B4NbV (P6/mmm) by r2SCAN with the coupling to phonons => electronic heat capacity coefficient γ_el (r2SCAN functional) 7.88 mJ/(mol K²)
LaPd5 (P6/mmm) by r2SCAN meta-GGA => minimum eigenvalue of the electron-phonon resistivity tensor ρ_e-ph at 300 K 41.55 μΩ-cm
CaS2Zn (Pmn21) by HSE06 hybrid DFT => theoretical band gap 2.9 eV
ordered BeTe0.5Se0.5 (P-4m2) by r2SCAN+rVV10 => magnetic moment per atom 0.0 μ_B/atom
Sc5Sn4 (Cmce) by r2SCAN meta-GGA => density 5.37 g/cm3, signed distance to the hull of all other phases (positive above) 4 meV per atom, cohesive energy E_c 4.41 eV per atom, electronic DOS g(E_F) 0.37 per eV per atom
hcp elemental gadolinium(10-12) slab by r2SCAN meta-GGA => surface energy per unit area 1.1 J m-2
Fe7Rh(321) slab (Im-3m) by r2SCAN meta-GGA => surface energy per unit area 2.6 J m-2
LaBiO4 (C2/c) by HSE06 hybrid DFT => theoretical band gap 2.5 eV
Ge3Ti5 (P63/mcm) by r2SCAN, from the optical spectrum => ħω_p (Drude) 2.40 eV
tetragonal sodium metatantalate (P4/mbm) by r2SCAN meta-GGA => cell volume per atom 12 Å3/atom [measured: NaTaO3 (Pnma): volume = 12.54 Å³/atom (diffraction)]
CrB-type niobium monoboride (Cmcm) by DFT (PBEsol) => cell volume per atom 11 Å3/atom [measured: volume = 11.39 Å³/atom (diffraction)]
Ge2Hf5Sb2 (Cmce) by r2SCAN meta-GGA => modulus of elasticity in shear 48 GPa, E-modulus 128 GPa
MgO (F-43m) by r2SCAN+rVV10 => bulk modulus B 127 GPa [measured: MgO (Fm-3m): bulk modulus = 163 GPa (300 K, adiabatic)]
Ba3Lu2O6(101) slab (I4/mmm) by DFT (PBEsol) => surface energy per unit area 0.7 J m-2
ordered Hg0.2Zn0.8Se(11-26) slab (R3m) by r2SCAN+rVV10 (remark: may be polar) => surface energy per unit area 0.6 J m-2
Gd2H4S (R-3m) by r2SCAN meta-GGA => largest local moment 6.83 μ_B, saturation magnetisation μ_0M_s 0.00 T, min(E_non-FM) − E_FM -6 meV per magnetic atom
MnFe4 (Fmmm), (015) surface by r2SCAN meta-GGA => E_vac − E_F 3.7 eV
BaO5PdPr2 (P4/mbm) by r2SCAN meta-GGA (remark: 4f moments left out) => magnetic moment per atom 0.0 μ_B/atom
Cu3Si2Sr(101) slab (C2/m) by r2SCAN meta-GGA => surface energy per unit area 1.0 J m-2
CdSnO3 (Pnma) by a fit to the RPA's screening (on r2SCAN's bands) => screening wave vector 1.44 Å⁻¹
OSb2Se2 (C2/m) by r2SCAN+rVV10 => density 5.80 g/cm3, signed distance to the hull of all other phases (positive above) 6 meV per atom, cohesive energy E_c 3.44 eV per atom
FeNi7 (P4/mmm) by DFT (PBEsol) => minimum eigenvalue of the electron-phonon resistivity tensor ρ_e-ph at 300 K 2.02 μΩ-cm, average phonon-limited current spin polarization 90 %, magnitude of the average transport spin polarization (electron–phonon scattering only) 90 %, largest phonon-limited transport spin polarisation along any direction 92 %
Fe5B6 (Cmmm), (101) surface by r2SCAN meta-GGA => surface energy per unit area 1.9 J m-2
anti-ThCr2Si2-type BiEr2O2(105) slab by r2SCAN meta-GGA => surface energy per unit area 1.1 J m-2